DFT results

Cu2NaS4V in P-42m (uniaxial strain ∥ [110]: +2.4%) was studied in GGA-PBEsol (remark: doubtful), where its direction-averaged hole mass mh (harmonic mean) equals 0.806 m_e. MgO3Zn2 in P3m1 was studied in DSH, where its calculated electronic band gap equals 4.45 eV. Experimentally, MgO3Zn2 (alloy, P63mc) has a band gap of 3.99 eV (film, optical transmission). Within WC, CsO4RbRe in I-4 is found to have a maximum local spin moment of 0.264 μB. Within HISS, Ir2LaZn2 in I4/mmm is found to have a mean atomic volume of 18.6 Å^3/atom. Within TASK, C4S6 in P21/c ((010) plane strained biaxially by -1%) (remark: doubtful) is found to have an electron effective mass m* of 2.25 m_e. AgCu3Si2Te8Zn2 in C2 ((010) plane strained biaxially by -0.5%) was studied in r²SCAN, where its calculated smallest valence-to-conduction band gap at the same k-point equals 0.505 eV. Within rVV10, PtS6V2 in C2/m is found to have a mean atomic volume of 18.2 Å^3/atom. Within r²SCAN, AgPt7 in Fm-3m (remark: doubtful) is found to have a DOS near EF (about ±0.2 eV) of 1.231 states/eV per atom. W3Ta7 in C2/m was studied in PET-MAD-S 1.6 (machine-learned potential), where its incompressibility equals 163 GPa. Within EAM (force field), Ag6CoCu5 in Immm is found to have a frequency of the lowest Γ-point optical mode (negative values denote imaginary frequencies) of 67.22 cm^-1. Within HSE, Co2IrNi in P4/mmm (remark: doubtful: it includes the strain energy of another functional's geometry) is found to have a formation enthalpy of -0.14 eV atom⁻¹. Co4HfIn4Ni4Zr3 in P-43m was studied in mBEEF, where its magnetization M equals 0.50 μB per atom. Hg2STe in R3m was studied in SevenNet-l3i5 (machine-learned potential), where its formation enthalpy equals -0.11 eV atom⁻¹. Within PET-OMAD-S (machine-learned potential), CMoNbSn in P-3m1 is found to have a frequency of the lowest Γ-point optical mode (negative values denote imaginary frequencies) of 65.62 cm^-1. Within r²SCAN, Co3MoSi5 in P3m1 is found to have a DOS near EF (about ±0.2 eV) of 0.211 states/eV per atom. Within GW (G0W0 from r²SCAN), O2Se in P42/mbc (uniaxial strain ∥ [100]: -1.2%) is found to have a calculated smallest valence-to-conduction band gap at the same k-point of 5.625 eV and a median photon energy hν for optical transitions of 8.985 eV.